Calculated properties

formula & symmetry & system & functional & volume [Å³/atom] & experiment \\
\hline
BeHg₃S₂Se₂ & Fmm2 & - & DFT-PBEsol & 23.5 & - \\
TaMnTe₄ & P2/m & - & r2SCAN+rVV10 & 27.9 & - \\
SrZnAs & C2/m & - & DFT (r2SCAN) & 25.3 & - \\
CaAs₃ & C2/m & - & PET-MAD-S 1.6 (machine-learned potential) & 23.3 & CaAs3 (P-1): volume = 22.86 Å³/atom (diffraction) \\
MgCdSc₈Zr₂ & I4/mmm & under biaxial strain of +0.8% in the (110) plane & DFT-PBEsol & 22.9 & - \\
TiIrAg₂ & P4/mmm & - & rMS-RPBEl & 15.8 & - \\
In4SbN3 & P-43m & - & PET-OMAD-S (machine-learned potential) & 19.4 & - \\
IrCu₃ & P6̄m2 & - & DFT (r2SCAN) & 12.5 & - \\
TaZrCrRu & P4mm & - & OFR2 & 15.9 & - \\
Sc₂InY₂N₅ & C2/m & - & PET-OMAD-S (machine-learned potential) & 12.7 & - \\
NaLuTe₂ & R3̄m & - & r2SCAN+D3(BJ)-ATM+SOC & 30.0 & - \\
Au₂Ni₃Sn₂ & R3̄m & - & vdW-DF3-opt2 & 15.8 & - \\
Cd₂HgS₂Te & P3m1 & - & hybrid DFT (HSE06) & 28.7 & - \\
CsSnGaF₆ & P1 & - & DFT (r2SCAN) & 18.2 & - \\
Cd₂GeSe₄ & I4̄2m & under biaxial strain of +0.8% in the (001) plane & DFT (r2SCAN) & 28.9 & - \\
CsCl-type CoGa & - & - & DFT-PBEsol & 11.5 & volume = 11.98 Å³/atom (diffraction) \\
ScSeF & C2/m & under biaxial strain of +1.5% in the (001) plane & HSE06+D3 & 18.1 & - \\
Hf₃NbC₄ & Cmmm & - & DFT-PBEsol & 11.9 & - \\
Sr2In2Al2Te5Se3 & P1 & - & PET-MAD-S 1.6 (machine-learned potential) & 33.1 & - \\
Ni2Ag5 & C2/m & - & DFT-PBEsol & 14.8 & - \\
W₆PtGa & Pm3̄ & - & PET-OMat-S (machine-learned potential) & 15.9 & - \\
AlPSiSe & P3m1 & - & r2SCAN+D4 & 22.7 & - \\
TiZr3Mo2C3 & P3m1 & - & optPBE-vdW & 15.0 & - \\
FePd & I4₁/amd & under biaxial strain of +1% in the (001) plane & DFT (r2SCAN) & 13.9 & - \\
LuInS₂ & R3m & - & PET-OMAD-S (machine-learned potential) & 23.1 & - \\
GeSi₈C & R3m & - & DFT (r2SCAN) & 18.4 & - \\
Ca₃NiAl₃Si₂ & P6̄2m & - & DFT (r2SCAN) & 19.5 & - \\
Pt₂Cu₃ & R3̄m & - & DFT-PBEsol & 13.1 & - \\
Ag₃CuCl₄ & I4̄2m & - & MACE-MPA-0 (machine-learned potential) & 25.8 & - \\
ZrSi₂O₆ & P3̄1m & - & rigid-ion Morse (force field) & 9.7 & - \\
SnSi₂ & I4₁/amd & under biaxial strain of -2.25% in the (001) plane & PET-OMat-S (machine-learned potential) & 24.4 & - \\
GaIn₃As₃Sb & P3m1 & - & DFT (r2SCAN) & 28.7 & - \\